Computed values

MACE-MPA-0 (machine-learned potential) run on Sn6GaBi (P4/mmm) finished: elastic constant C11 = 48.18 GPa, elastic constant C12 = 49.24 GPa, elastic constant C13 = 47.02 GPa, elastic constant C33 = 52.99 GPa, elastic constant C44 = 12.85 GPa, highest zone-center phonon frequency of the computed cell = 95.33 1/cm
OFR2 run on MgCd3Zn2O6 (Pm), Cu substituting for Zn (site 1 of 2), 1 in 4 (remark: doubtful: it includes the strain energy of another functional's geometry) finished: energy of substitution = 2.40 eV
PBEsol run on VGaO3 (Cmcm), (010) surface, 12.1 Å thick layer (remark: not the ground state) finished: density of states within about 0.2 eV of the Fermi energy = 0.578 states/eV per atom, DOS spin polarization near EF = 99.96 %, largest atomic spin magnetic moment = 1.672 μB
N12 run on PdPtNi2SiGe (P21/m) finished: density of states within about 0.4 eV of the Fermi energy = 0.236 states/eV per atom
HSE06 run on AgBS2 (C2/c), (001) surface, 11.6 Å film finished: calculated energy gap = 3.31 eV
r2SCAN run on Na4BrI3 (Pm-3m), S substituting for I, 1 in 12 finished: net magnetic moment of the simulation cell (spin only) = 0.994 μB, largest atomic spin magnetic moment = 0.494 μB
r2SCAN run on TaNbO5 (C2) finished: cell length a = 12.83 Å, b lattice parameter = 4.880 Å, c-axis lattice parameter = 5.554 Å, β (conventional cell) = 104.1 deg
r2SCAN+SOC run on beta-Mn-type Mo3Al2C, (001) surface, 6.8 Å thick layer (remark: doubtful: it includes the strain energy of another functional's geometry) finished: γ_surf = 2.51 J m-2
vdW-DF-C09 run on Cs2CaClI3 (Immm), (010) surface, 12.1 Å thick layer (remark: doubtful: it includes the strain energy of another functional's geometry) finished: γ_surf = 0.25 J m-2
r2SCAN run on MgLaPd2Al (P4/nmm), (100) surface, 12.8 Å thick layer finished: γ_surf = 1.08 J m-2
HSE06 run on V3Ga2 (P4/mbm), (100) surface, 9.8 Å thick layer finished: workfunction = 4.34 eV
r2SCAN run on Ti4CoAl3 (Cm), cobalt-site platinum, 1/5 substitution finished: cell length a = 10.74 Å, b lattice parameter = 3.013 Å, c-axis lattice parameter = 9.202 Å, average bond length at the dopant site (12 nearest neighbors) = 2.775 Å, relative variation of the volume per atom = 1.006 %
r2SCAN+SOC run on Ca2Pt3AuGe4 (P-4m2), neutral B interstitial, 30-atom cell finished: density of states within about 0.4 eV of the Fermi energy = 0.384 states/eV per atom
SevenNet-l3i5 (machine-learned potential) run on eta-AuSn4 (Ccce) finished: average volume per atom = 26.3 Å^3/atom; vs experimental value: AuSn4 (Aea2): volume = 24.84 Å³/atom (diffraction)
SevenNet-l3i5 (machine-learned potential) run on Ca2AsH (P4/nmm) finished: formation energy per atom = -0.95 eV/atom
r2SCAN+rVV10 run on ZrTi3Te8, neutral tellurium vacancy (next to 2 Ti and 1 Zr) in a sheet, 36-atom host supercell, chemical potentials taken from the elemental phases finished: E_f = 2.00 eV